DFT results

ordered Mg0.5Hg0.5Te (space group Pmn2_1, no. 31) (+1.5% uniaxial strain along [010], other dimensions held) was studied in HSE06, where its calculated lowest direct band-gap energy E_dir equals 1.253 eV, its harmonic average of the effective mass of holes over crystal directions equals 0.439 m0, its strain energy equals 1.429 meV per atom and its uniaxial normal stress (compression negative) equals 0.882 GPa.
Bi3Zn2Mg2Cs (space group R-3m, no. 166) was studied in PET-MAD-S 1.6 (machine-learned potential) (remark: without LO-TO splitting), where its ω_max(Γ) equals 296 cm-1.
Co7Sn (space group Fm-3m) was studied in LAK (remark: doubtful), where its volume equals 12.9 Å³ per atom.
Measurements on In2O3 (R-3c) at ambient pressure find a volume of 12.61 Å³/atom (diffraction). In2O3 (space group C2/m, no. 12) (at 4 GPa) was studied in PET-OMAD-S (machine-learned potential), where its volume equals 12.0 Å³ per atom.
Rh5Mo (space group Cmmm, no. 65) was studied in SevenNet-l3i5 (machine-learned potential) (remark: without LO-TO splitting), where its ω_max(Γ) equals 199 cm-1.
Within LDA, CsHgGaF6 (space group P312) is found to have a CBM effective mass of 0.73 m0.
CoNiZrHf (space group F-43m, no. 216) (on the lattice of HfZrRuCo) was studied in r2SCAN, where its elastic tensor component C12 equals 94.81 GPa, its elastic tensor component C44 equals 57.70 GPa, its largest on-site spin moment equals 1.484 Bohr magnetons, its Voigt-Reuss-Hill Poisson ratio ν_VRH equals 0.317, its longitudinal sound speed in the polycrystalline material equals 4.493 km s⁻¹ and its polycrystalline transverse sound velocity equals 2.327 km s⁻¹.
rhombohedral BiBa2SbO6 (-0.5% biaxial strain in the (0001) plane) was studied in PBEsol, where its lowest photon energy hν with α ≥ 10 μm⁻¹ equals 2.752 eV, its optical reflectivity at a wavelength of 589 nm equals 19.94 %, its n(589 nm) equals 2.613, its extinction coefficient k at 589 nm equals 0.000, its n(193 nm) equals 2.250 and its extinction coefficient k at 193 nm equals 1.124.